P3N5 (Imm2): calculated and measured properties

### Density
| source | value | notes |
|---|---|---|
| DFT-HSE06 | 3.11 g/cm³ | calculated |
| DFT-PBE | 3.28 g/cm³ | calculated |
| measured | 3.65 g/cm³ | γ |

### Bulk modulus
| source | value | notes |
|---|---|---|
| DFT-PBE | 150 GPa | calculated |
| measured | 130.3 GPa | powder, high-pressure XRD |
| measured | 116 GPa | powder, synchrotron XRD in a diamond anvil cell to 32.6 GPa |

### Volume
| source | value | notes |
|---|---|---|
| DFT-PBE | 10.3 Å³/atom | calculated |
| DFT-HSE06 | 10.89 Å³/atom | calculated |
| measured | 9.25 Å³/atom | diffraction |